Simulation summary

orthorhombic perovskite TiBaO₃; GW (G0W0 from PBE); calculated minimum direct band gap: 4.584 eV [measured: TiBaO3 (tetragonal, P4mm): smallest direct gap 3.05 eV (single crystal, 298 K, from k^2 extrapolation, optical absorption edge)]
Ge₂Pb₃C₃Sn₂ (R3m); LDA; formation energy from the elements: 0.96 eV atom⁻¹
ordered Si₀.₅Ge₀.₅ (P6̄m2); LDA (remark: without LO-TO splitting); highest Γ-point phonon frequency: 493 cm-1 [measured: Si0.5Ge0.5 (diamond-type random alloy, Fd-3m): highest zone-centre phonon 490 cm⁻¹ (film, 300 K, Raman scattering)]
Mg₃Se₂S (Imm2); PBE; formation energy from the elements: -1.30 eV atom⁻¹
trigonal NbLiO₃, under biaxial strain of +1.5% in the (112̄0) plane; GLLB-SC (remark: doubtful); hole effective mass (harmonic mean over directions): 2.477 m0
SnGaAs₂ (R3̄m), external pressure of 7.5 GPa; PBE; calculated band gap: 0.00 eV
ordered Mg₀.₅Cd₀.₅Te (R3m), +1.5% biaxial strain parallel to (0001), zero out-of-plane strain; PBEsol; hole effective mass (harmonic mean over directions): 0.355 m0; energy difference ΔE with respect to the unstrained lattice: 3.874 meV per atom; mean in-plane stress σ_∥ (positive = tensile): 1.280 GPa
antifluorite Li₂S (Fm3̄m); PBE0; calculated band gap: 5.40 eV
ordered Sn₀.₁Si₀.₉ (I4̄m2); PBE; bulk modulus K: 81 GPa
ZnMgGe₂O₆ (Cm); revPBE (remark: doubtful: it includes the strain energy of another functional's geometry); formation energy from the elements: -1.63 eV atom⁻¹
TiSi2O6 (C222), -0.8% uniaxial strain along [010]; PBE; mean atomic volume: 16.0 Å3/atom
Ga₃PAs₂ (P3m1); PBEsol; calculated minimum direct band gap: 0.772 eV
NbTaLi₂O₆ (R3), +2.4% biaxial strain parallel to (0001), zero out-of-plane strain; LAK; hole effective mass (harmonic mean over directions): 2.180 m0; energy difference ΔE with respect to the unstrained lattice: 8.222 meV per atom; mean in-plane stress σ_∥ (positive = tensile): 5.694 GPa
PbBiFeTiO6 (Imm2), +1% biaxial strain in the (001) plane; PBEsol; average electron effective mass: 1.44 m0
In5GaP5Sb (P3m1); PBEsol (remark: without LO-TO splitting); highest Γ-point phonon frequency: 341 cm-1
InAlO3 (Cm); PBE (remark: doubtful); hole effective mass (harmonic mean over directions): 2.843 m0
Sr2FeO3F (P4/nmm); HSE06; largest local spin magnetic moment μ_spin: 4.172 Bohr magnetons
ordered Zr₀.₄Ti₀.₆N (R3̄m), under biaxial strain of +0.5% in the (0001) plane; AM05; density of states within about 0.2 eV of the Fermi energy: 0.387 states/eV per atom; energy difference ΔE with respect to the unstrained lattice: 0.802 meV per atom; mean in-plane stress σ_∥ (positive = tensile): 2.393 GPa
WSe₃ (P4/ncc); GFN1-xTB (tight binding) (remark: doubtful: it relaxed to a cell whose proportions differ from the given one's by over 8%); mean atomic volume: 26.1 Å3/atom
rock-salt VH (Fm3̄m); MACE-MPA-0 (machine-learned potential) (remark: doubtful: the cell is unstable against strain in DFT); bulk modulus K: 190 GPa
AuCo4In3 (P-6m2); PET-OMat-S (machine-learned potential); formation energy from the elements: 0.37 eV atom⁻¹
Ru₂TaTi (Pmma); PBE; density of states within about 0.2 eV of the Fermi energy: 0.687 states/eV per atom
Fe₂TeO₆ (P4₂/mnm), (100)-layered antiferromagnetic order; PBEsol; magnetic moment: 0.00 Bohr magnetons per atom
WSeTe (P3̄m1), +2% biaxial strain parallel to (0001), zero out-of-plane strain; r2SCAN+D3(BJ); energy difference ΔE with respect to the unstrained lattice: 10.80 meV per atom; mean in-plane stress σ_∥ (positive = tensile): 3.701 GPa
wurtzite CdS (P6₃mc); PBEsol (remark: doubtful); static relative permittivity: 9.6 [measured: static permittivity 8.9 (hexagonal, single crystal)]
Al₁₀WNb (P312), under biaxial strain of +3% in the (0001) plane; PBE; density of states within about 0.4 eV of the Fermi energy: 0.322 states/eV per atom; energy difference ΔE with respect to the unstrained lattice: 19.42 meV per atom; mean in-plane stress σ_∥ (positive = tensile): 6.091 GPa
beta-NaS, under biaxial strain of -0.5% in the (0001) plane; PBEsol; cell parameter a: 4.433 angstrom; c-axis lattice parameter: 10.06 angstrom; D_calc: 2.135 g/cc; mean nearest-neighbour distance: 2.508 angstrom; shortest Na–X distance (X in the first shell): 2.778 angstrom; largest Na–ligand distance in the first coordination shell: 2.935 angstrom [measured: unstrained NaS (β, Li2O2 type, P63/mmc): density 2.05 g/cm³; unstrained NaS (P63/mmc): a = 4.494, c = 10.228 Å (X-ray rotation and powder photographs)]
ordered MoSe₁.₅Te₀.₅, two-dimensional crystal; r²SCAN (remark: doubtful); IP: 5.17 eV
B3PAsSb (P3m1); GW (G0W0 from PBE); calculated band gap: 1.03 eV
Pb₂Si₄C₃Ge₃ (P3m1); LDA; density of states within about 0.4 eV of the Fermi energy: 0.208 states/eV per atom
fcc Pd; PBE; mean atomic volume: 15.3 Å3/atom [measured: volume 14.71 Å³/atom (diffraction)]
Ag₂BaSe₂ (P3̄m1); AM05; mean atomic volume: 25.5 Å3/atom